We ran LDA (VWN) on PbCdSSe [R3m] and found that its mean electron effective mass is 0.20 electron masses. We ran PBE on HfTi3O8 [C2/m] (under uniaxial strain of +1.5% in the [010] direction) and found that its hole mass (harmonic mean over directions) is 2.118 m_e. We ran PBEsol on PbHfO3 [R3m] and found that its calculated smallest direct gap is 2.925 eV. Experiment gives PbHfO3 (perovskite, Pbam) a band gap of 3.4 eV (optical measurement). When TaW5Mo2 [Pm] is calculated with EAM (force field), the bulk modulus is 283 GPa. When GaAlP2 [P3m1] (under 20 GPa) is calculated with LDA, the lattice constant a is 3.617 Å, the lattice constant c is 5.994 Å, the density is 3.880 g/cm³ and the mean distance to the nearest neighbour is 2.223 Å. When SnGeO4 [I41/a] is calculated with r²SCAN, the bulk modulus is 196 GPa. When BAl2P2As [Imm2] is calculated with PBEsol, the density is 3.104 g/cm³, the mean distance to the nearest neighbour is 2.130 Å, the lattice constant a is 3.668 Å, the lattice constant b is 11.06 Å, the lattice constant c is 5.316 Å and the mean distance from the B site to its 4 nearest neighbours is 2.071 Å. When FeCoNi2 [F-43m] is calculated with PET-OMat-S (machine-learned potential), the volume is 11.1 Å³ per atom. We ran PBEsol on Cr4CN3 [Cmmm] and found that its volume is 8.3 Å³ per atom. When Al5Sb4As [I-4] is calculated with PBEsol, the lowest optical phonon at the zone centre (negative if imaginary) is 79.37 cm⁻¹, the mean electronic relative permittivity is 11.53 and the long-wavelength refractive index (mean over directions) is 3.396. When InAlP2 [P3m1] (under uniaxial strain of +1% in the [1-100] direction) is calculated with PBEsol, the hole mass (harmonic mean over directions) is 0.269 m_e, the energy relative to the unstrained cell is 0.669 meV/atom and the uniaxial stress, positive in tension is 1.023 GPa. We ran r²SCAN on AlCu [Pm-3m] and found that its density of states within about 0.2 eV of the Fermi level is 0.287 states/eV per atom and its mean Fermi velocity is 9.106 10⁵ m/s. We ran r²SCAN on Li2VF6 [P-3m1] (remark: doubtful: the average over energy may be far from the value at the Fermi level itself, and can even change the other way) and found that its density of states within about 0.2 eV of the Fermi level is 0.814 states/eV per atom. We ran r²SCAN on Cd5ZnO6 [P-3m1] and found that its formation energy is -1.29 eV per atom. When SiC3 [P-4m2] ((001)-plane biaxial strain: +4.5%) is calculated with Tersoff (force field), the energy relative to the unstrained cell is 208.2 meV/atom and the mean in-plane stress, positive in tension is 50.48 GPa. We ran PBE on Pd2ZnBi [Fm-3m] (at the lattice parameters of Pd2AgBi) (remark: without LO-TO splitting) and found that its highest zone-center phonon frequency is 120 cm⁻¹. We ran PBEsol on La2WO6 [I-42m] (+1% biaxial strain in the (001) plane) and found that its lattice constant a is 4.298 Å, its lattice constant c is 16.05 Å, its density is 6.246 g/cm³, its mean distance to the nearest neighbour is 2.068 Å, its shortest distance from W to its first shell of neighbours is 1.788 Å and its longest distance from W to its first shell of neighbours is 1.788 Å. When Si3P4 [P63/m] (under 4 GPa) is calculated with HSE06+D3(BJ), the calculated band gap is 0.59 eV. We ran PBE on Ge3Si5 [Amm2] (+2% (100) biaxial strain, out-of-plane dimension fixed) and found that its energy relative to the unstrained cell is 10.15 meV/atom and its mean in-plane stress, positive in tension is 3.600 GPa. We ran PET-MAD-S 1.6+D3(BJ) (machine-learned potential) on CaZnAsI [R3m] (remark: doubtful: it relaxed to a cell whose proportions differ from the given one's by over 8%) and found that its formation energy is -1.17 eV per atom. We ran PBE on VTaSi2 [Immm] and found that its volume is 14.5 Å³ per atom. When Mo2GaC MAX phase [P63/mmc] (-1.6% uniaxial strain along [1-100]) is calculated with PET-OMat-S (machine-learned potential), the volume is 13.3 Å³ per atom. When CuH4VO4 [P-1] is calculated with rVV10, the volume is 9.6 Å³ per atom. We ran PBEsol on SnPbGe2 [P-4m2] and found that its formation energy is 0.15 eV per atom.